Simulation summary

Crystal & Symmetry & System & expt. & Method & Remark & Result \\
\hline
IrCoSi2 & P21 & +2% uniaxial strain along [100] & - & PET-OMat-S (machine-learned potential) & - & E_strained − E_unstrained 2.380 meV/atom; uniaxial stress σ (positive in tension) 2.962 GPa \\
Heusler TiRu2Al & Fm-3m & - & - & MACE-MPA-0 (machine-learned potential) & - & polycrystalline longitudinal sound velocity 6.475 km s⁻¹; transverse wave speed cT in a polycrystalline solid 3.599 km s⁻¹; elastic Debye temperature θD 492.3 K \\
Pb3SnTi2O9 & Pm & - & - & r²SCAN & - & calculated smallest direct gap 2.558 eV \\
PdNiIn3 & P3m1 & -0.75% uniaxial strain along [11-20] & - & GGA-PBEsol & - & atomic volume 18 A^3/atom \\
SrSnSe₂Te & - & ultrathin sheet & - & rev-vdW-DF2 & doubtful & work function 5.7 eV \\
AlB₃N₂As₂ & #156 & in the unit cell of AlB₃N₂P₂ & - & LDA & - & calculated bandgap energy 0.0 eV \\
Nb₄CN₃ & #44 & uniaxially strained by +3.6% along [010] & - & GGA-PBEsol & - & maximum first-shell bond length around carbon 2.244 angstrom; average Poisson strain -0.578 % \\
ordered Ga₀.₅Al₁.₅BN₃ & #156 & - & - & PET-MAD-S 1.6 (machine-learned potential) & - & Hill shear modulus 106.9 GPa; Young's modulus (Voigt–Reuss–Hill average) 278.3 GPa; C11 352.3 GPa; C12 190.4 GPa; C13 115.1 GPa; C33 579.8 GPa \\
Fe₃Pt₂Co₃ & #115 & - & - & LAK & - & density of states within about 0.2 eV of the Fermi energy 0.625 states/eV per atom; degree of spin polarisation around EF -63.78 %; largest local magnetic moment (spin contribution) 3.202 μB \\
FeSi-type manganese monosilicide & - & - & ordered moment 0.4 μB (cubic B20, for Mn, 0 K) & r²SCAN+rVV10 & - & density of states within about 0.2 eV of the Fermi energy 0.311 states/eV per atom; degree of spin polarisation around EF -31.24 %; largest local magnetic moment (spin contribution) 2.218 μB \\
ZrSSe & - & ultrathin sheet & - & GGA-PBEsol & without LO-TO splitting & highest Γ-point phonon frequency 320 cm⁻¹ \\
MgO (magnesium oxide) & #225 & biaxially strained by -0.8% in the (001) plane & unstrained MgO (rocksalt, Fm-3m): highest zone-centre phonon 396.5 cm⁻¹ (single crystal, 295 K, infrared reflectance) & GGA-PBE & without LO-TO splitting & highest Γ-point phonon frequency 397 cm⁻¹ \\
ordered InAs₀.₇₅Sb₀.₂₅ & #8 & uniaxially strained by +0.8% along [100] & - & GGA-PBEsol & - & E_strained − E_unstrained 0.461 meV/atom; uniaxial stress σ (positive in tension) 0.626 GPa \\
ZrFe₂C & #225 & - & - & MACE-MPA-0 (machine-learned potential) & without LO-TO splitting & highest Γ-point phonon frequency 239 cm⁻¹ \\
TiSSe & #156 & in the unit cell of HfSSe & - & PBE+D3(BJ) & - & Hill shear modulus 16.76 GPa; Young's modulus (Voigt–Reuss–Hill average) 36.03 GPa; C11 78.42 GPa; C12 8.86 GPa; C13 -1.94 GPa \\
trigonal Se & P3221 & - & volume 27.26 Å³/atom (diffraction) & PBE+D3(BJ) & - & atomic volume 24 A^3/atom \\
ZnSc₂S₂Se₂ & #35 & in the unit cell of ZnAl₂S₂Se₂ & - & GGA-PBE & - & calculated bandgap energy 1.2 eV \\
Zr₃Ni₃Sb₄ & #220 & - & - & GGA-PBE & - & largest local magnetic moment (spin contribution) 0.000 μB \\
cubic perovskite PbSnO3 & Pm-3m & - & PbSnO3 (Fd-3m): volume 15.39 Å³/atom (diffraction) & GGA-PBE & - & atomic volume 14 A^3/atom \\
InGa5As3P3 & P3m1 & - & - & LDA & - & formation enthalpy -0.3 eV/atom \\
Tl₂VCS & #187 & - & - & PET-OMat-S (machine-learned potential) & - & formation enthalpy 0.3 eV/atom \\
TlAlSb₂ & #115 & in the unit cell of InAlSb₂ & - & GGA-PBE & without LO-TO splitting & highest Γ-point phonon frequency 298 cm⁻¹ \\
ordered TiS₁.₇₅Se₀.₂₅ & #160 & - & - & PET-OMAD-S (machine-learned potential) & - & Hill shear modulus 28.38 GPa; Young's modulus (Voigt–Reuss–Hill average) 71.39 GPa; C11 86.75 GPa; C12 31.12 GPa; C13 26.64 GPa; C33 100.7 GPa \\
Hf₂TiVO₈ & #3 & - & - & GGA-PBEsol & - & total magnetic moment per atom 0.1 Bohr magnetons per atom \\